Calculated properties

[r2SCAN+U] MgNiP4O12 (C2/c): shear modulus = 47 GPa, Young's modulus = 115 GPa
[r2SCAN+rVV10] Th3In (Pm-3m): formation energy = -0.2 eV/atom
[r2SCAN+rVV10] cubic SrSe (F-43m, #216): bulk modulus = 31 GPa [lab value: SrSe (Fm-3m): bulk modulus = 46.7 GPa (298 K, isothermal)]
[DFT-r2SCAN] Mg2SCl2 (P-3m1), (0001) surface: surface energy = 0.0 J/m2
[DFT-HSE06] FeSi4P4 (P1): lattice thermal conductivity in its best direction at 300 K by the Boltzmann equation in HSE06 = 53.79 W/(m K), rise in the lattice thermal conductivity in HSE06 at 300 K with one isotope of each element = 1.7 %
[DFT-r2SCAN] Sc4Ir2Pd (R-3m): volume = 19 Å³/atom
[DFT-HSE06] orthorhombic UWO5 (P222_1, #17): computed band gap = 0.3 eV
[DFT-r2SCAN] orthorhombic La4As3Se (Cmmm, #65): magnetic moment = 0.0 μB/atom
[DFT-HSE06] triclinic Cu6Zn3As4S12 (P1, #1): computed least direct gap = 1.77 eV, computed band gap with spin-orbit coupling = 1.75 eV
[rev-vdW-DF2] CsPN2 (Cmce): volume = 17 Å³/atom
[Boltzmann equation in r2SCAN] tetragonal In2SnTe (I-42d, #122) (remark: without scattering by electrons): ratio of the best direction's lattice thermal conductivity to the worst's at 300 K by the Boltzmann equation in r2SCAN = 1.07, lattice thermal conductivity in r2SCAN at 300 K in the worst direction = 3.99 W/(m K), mean lattice thermal conductivity at 300 K by the Boltzmann equation in r2SCAN = 4.18 W/(m K)
[strained cells' levels (r2SCAN, without spin-orbit coupling)] rhombohedral ordered Cs0.5Na0.5GaH4 (R-3, #148): electrons' deformation potential = 1.1 eV
[DFT-HSE06] tetragonal BaZnSbF (P4/nmm, #129) (remark: without spin-orbit coupling): computed band gap = 0.1 eV
[derived from AMSET without the carriers' screening of phonons (r2SCAN's bands fitted to HSE06's, with spin-orbit coupling), and from the phonons' Boltzmann equation (r2SCAN+rVV10)] In2TeS2 (I41md): peak figure of merit with holes at 900 K for the lattice scaled from 300 K = 0.215
[Boltzmann transport at a constant relaxation time (r2SCAN's bands fitted to HSE06's, with spin-orbit coupling)] Na2PdO2 (Immm), temperature: 600, bands: hse06, doping: 19: Seebeck coefficient with 10¹⁹ holes per cm³ at 600 K from the bands alone = 618 μV/K, conductivity mass with 10¹⁹ holes per cm³ at 600 K = 2.79 mₑ, complexity factor with 10¹⁹ holes per cm³ at 600 K = 3.2, peak power factor with holes at 600 K for 10 fs = 52.4 μW/(cm K²), peak power factor with holes at 600 K for 10 fs along the best axis = 137.5 μW/(cm K²), ratio of the best axis's peak power factor with holes at 600 K to the worst axis's at that doping = 17.0
[r2SCAN+rVV10] monoclinic CuMgGaTe3 (Cm, #8): formation energy = -0.5 eV/atom
[DD-r2SCANH with spin-orbit coupling] Cd4TeS3 (P-43m): computed band gap = 1.9 eV
[DFT-r2SCAN] tetragonal Fe3Co2 (I4/mmm, #139): magnetic moment = 2.5 μB/atom
[PBE0] cubic PbZrO3: volume = 14 Å³/atom [lab value: PbZrO3 (Pbam): volume = 14.27 Å³/atom (100 K, diffraction)]
[DFT-r2SCAN] rhombohedral Bi2SeS2 (R-3m, #166): computed Kane energy of the transition across the least direct gap = 0.16 eV
[DFT-r2SCAN] Y2In2Te (R-3m): formation energy = -0.7 eV/atom
[DFT-r2SCAN] rhombohedral HgP (R-3m, #166): magnetic moment = 0.0 μB/atom
[r2SCAN with independent particles and HSE06's gap] monoclinic Ga4Al2O9 (C2/m, #12): Abbe number = 52.2, spread of the onset of absorption between polarisations = 0.71 eV, electronic permittivity by independent particles = 3.24, limiting solar efficiency of a film 500 nm thick = 0.0 %, absorption coefficient at 589 nm = 0.00 per μm
[strained cells' levels (r2SCAN, without spin-orbit coupling)] orthorhombic Mg3V2O8 (Cmce, #64): electrons' deformation potential = 0.5 eV